Within PET-MAD-S 1.6 (machine-learned potential), Y2AuCuSb4 (space group P-4m2) is found to have a min. optical phonon freq. at Γ (imag. as negative) of 22.14 cm-1.
Within PET-MAD-S 1.6 (machine-learned potential), WC-type niobium mononitride (uniaxial [1-100] strain of +2%) (remark: without LO-TO splitting) is found to have a maximum zone-center phonon frequency (no LO-TO splitting) of 517 cm-1.
VSn3S7Te (space group R3m) was studied in PBE, where its formation energy equals -0.39 eV/atom.
Within PBE, fcc copper is found to have a C44 of 78.27 GPa, a Hill-averaged Poisson ratio of 0.338, an aggregate compressional wave velocity V_P of 4.845 km/s, a polycrystalline shear wave velocity of 2.395 km/s and a Debye temperature from elastic constants of 349.9 K. Measurements on it find a C44 of 75.6 GPa (fcc, single crystal, 298 K), a Poisson's ratio of 0.35 (fcc), a longitudinal speed of sound of 5.01 km/s (298 K), a transverse speed of sound of 2260 m/s (mean value) and a Debye temperature of 343 K (low-temperature value).
LiNbP3O10H (space group #5) was studied in MACE-MPA-0 (machine-learned potential) (remark: without LO-TO splitting), where its maximum zone-center phonon frequency (no LO-TO splitting) equals 1272 cm-1.
Within LDA, TmAgGe (space group #189) ((0001)-plane biaxial strain: -1.5%) is found to have an average DOS within approximately ±0.2 eV of the Fermi level of 3.896 states/eV per atom, a spin polarisation of the electronic states near the Fermi level of -88.84 %, a largest atomic spin magnetic moment of 1.372 μB, an energy relative to the unstrained structure of 3.328 meV/atom and a ⟨σ_∥⟩ (tension positive) of -2.065 GPa. When TmAgGe (P-62m) is measured, the ordered moment is 6.3 μB (for Tm, give or take 0.1, at 2 K, by neutron diffraction, on a single crystal).
Within LDA, LiCu2P2 (space group #139) (uniaxial [001] strain of -1.2%) is found to have an average volume per atom of 13.5 Å3/atom. Measurements on unstrained LiCu2P2 (I4/mmm) find a volume of 14.43 Å³/atom (diffraction).
Ta3WC4 (space group #15) (uniaxial [100] strain of +1.6%) was studied in LDA, where its unit-cell parameter a equals 10.94 Å, its unit-cell edge length b equals 6.219 Å, its c equals 5.364 Å, its crystallographic density D_x equals 14.97 g/cc, its mean nearest-neighbor separation equals 2.187 Å and its minimum first-shell coordination distance d_min of Ta equals 2.185 Å.